Calculated properties

Compound & Symmetry & Case & Functional & Remark & Result & experimental value \\
\hline
K₄Ge₄As₂SbP & Cm & - & r²SCAN & - & average distance d_avg from Ge to the 3 nearest atoms 2.571 Å & - \\
Sr2LiCuP2 & Pmm2 & 2 + 2 superlattice & r²SCAN & - & G_Hill 39.74 GPa; aggregate Young's modulus Y (VRH) 96.50 GPa; Poisson's ratio (Hill) 0.214; polycrystalline longitudinal sound velocity 5.260 km/s; polycrystalline transverse sound velocity 3.173 km/s; elastic Debye temperature θD 375.2 K & - \\
Mn₂NiPdAl₄ & Pmmm & superlattice with 1/1 periodicity & LAK & doubtful & volume per atom 14.1 Å3/atom & - \\
InGaSSe₂ & - & 2D slab, two monolayers in the same orientation, selenium above indium & r2SCAN-L & - & calculated band-gap energy 0.00 eV & - \\
davemaoite (CaSiO₃) & Pm3̄m & - & SOGGA11-X & - & volume per atom 9.1 Å3/atom & CaSiO3 (P-1): volume = 12.56 Å³/atom (diffraction) \\
Ba₂Ag₂In & Immm & - & MS-PBEl & doubtful: it includes the strain energy of another functional's geometry & enthalpy of formation -0.35 eV atom⁻¹ & - \\
BaC₂ & C2/m & - & rMS-RPBEl & - & enthalpy of formation -0.09 eV atom⁻¹ & BaC2 (I4/mmm): formation enthalpy = -74.057 kJ/mol, or -0.25585 eV/atom (298 K) \\
CoRuCuAl2 & P4mm & 1 + 1 superlattice & r²SCAN & - & N(E) within ~0.4 eV of EF 0.704 states/eV per atom & - \\